Al2GaScN4 (space group No. 111), (001) in-plane biaxial strain of +1.6% / PBEsol / volume 11.7 Å³ per atom
B1 rubidium chloride / MS2 / volume 36.0 Å³ per atom; vs measured: volume 35.63 Å³/atom (diffraction)
Al2NiRu (space group No. 123), (110) in-plane biaxial strain of +1% / RPBE / volume 13.3 Å³ per atom
In5N2As3 (space group No. 160) / PET-OMAD-S (machine-learned potential) / volume 22.7 Å³ per atom
BiCrSrCdSe6 (space group No. 216) / SevenNet-l3i5 (machine-learned potential) / volume 28.5 Å³ per atom
K2TaF4Cl2 (space group P4/mmm) / PBE / volume 24.6 Å³ per atom
NbTi2Mo3N6 (space group P3m1), at 7.5 GPa / MACE-MPA-0 (machine-learned potential) / volume 10.0 Å³ per atom
Ga2In2Sb3F3 (space group No. 146) / LDA / volume 21.2 Å³ per atom
NaKH2S2 (space group No. 6), (001) in-plane biaxial strain of -1.5% / PBE / volume 21.2 Å³ per atom
CoNiAl2 (space group P4/mmm), at 6 GPa / PBE / volume 11.5 Å³ per atom
In5PAs2Sb2 (space group No. 160) / PBE / volume 31.7 Å³ per atom
Sn2NF4Br (space group No. 47) / PBE+D3(BJ) / volume 22.2 Å³ per atom